DFT results

[r2SCAN meta-GGA] Co2HfNb2Si4Ti in Cm, No. 8: formation energy per atom = -0.75 eV atom⁻¹
[r2SCAN meta-GGA] silver thioarsenate (Ag3AsS4) in I-42m, No. 121: volume = 22.7 Å³ per atom; vs observed: Ag3AsS4 (Pmn21): volume 22.33 Å³/atom (diffraction)